{"compound": "Sc2NCl", "space_group": "P63/mmc", "method": "r2SCAN meta-GGA", "volume [A^3/atom]": 14.8}
{"compound": "ZrTi5O12 (zirconium titanium oxide)", "space_group": "Cm", "method": "r2SCAN meta-GGA", "volume [A^3/atom]": 11.9}
{"compound": "GeMoSi", "space_group": "I4mm", "method": "r2SCAN meta-GGA", "volume [A^3/atom]": 14.2}
{"compound": "Sc4Sn2N3 (scandium tin nitride)", "space_group": "P-3m1", "method": "r2SCAN meta-GGA", "volume [A^3/atom]": 15.6}
{"compound": "Sc2WO6 (scandium tungsten oxide)", "space_group": "P-31m", "method": "r2SCAN meta-GGA", "volume [A^3/atom]": 11.3}
{"compound": "B2CHfTa", "space_group": "R-3m", "method": "r2SCAN meta-GGA", "volume [A^3/atom]": 10.4}
{"compound": "G-phase Hf6Pd16Si7", "method": "DFT-LDA", "volume [A^3/atom]": 14.7}
{"compound": "KCoO2 (potassium cobalt oxide)", "space_group": "R-3m", "method": "r²SCAN+U+rVV10", "volume [A^3/atom]": 10.9, "experimental value": "KCoO2 (P4/nmm): volume = 14.36 Å³/atom (diffraction)"}
{"compound": "AsB3P2", "space_group": "P3m1", "method": "r²SCAN+rVV10", "volume [A^3/atom]": 12.3}
{"compound": "BiLi2MgSe4Tl", "space_group": "R3m", "method": "r2SCAN meta-GGA", "volume [A^3/atom]": 25.0}
{"compound": "LuAl23B48 (lutetium aluminum boride)", "space_group": "R-3m", "method": "r2SCAN meta-GGA", "volume [A^3/atom]": 8.6}
{"compound": "Ge6Hf4Sc3Te", "space_group": "Pmmn", "method": "r²SCAN+rVV10", "volume [A^3/atom]": 19.2}
{"compound": "CoNi2Si3", "space_group": "Cmmm", "method": "r2SCAN meta-GGA", "volume [A^3/atom]": 12.4}
{"compound": "CaWO4 (calcium tungstate)", "space_group": "Pbcn", "method": "r2SCAN meta-GGA", "volume [A^3/atom]": 13.4, "experimental value": "CaWO4 (I41/a): volume = 13.04 Å³/atom (298 K, diffraction)"}
{"compound": "Bi9Te13 (bismuth telluride)", "space_group": "Cm", "method": "r²SCAN+rVV10", "volume [A^3/atom]": 43.1}
{"compound": "KThIr3Ge3 (potassium thorium iridium germanide)", "space_group": "P4/nmm", "method": "r²SCAN+rVV10", "volume [A^3/atom]": 20.2}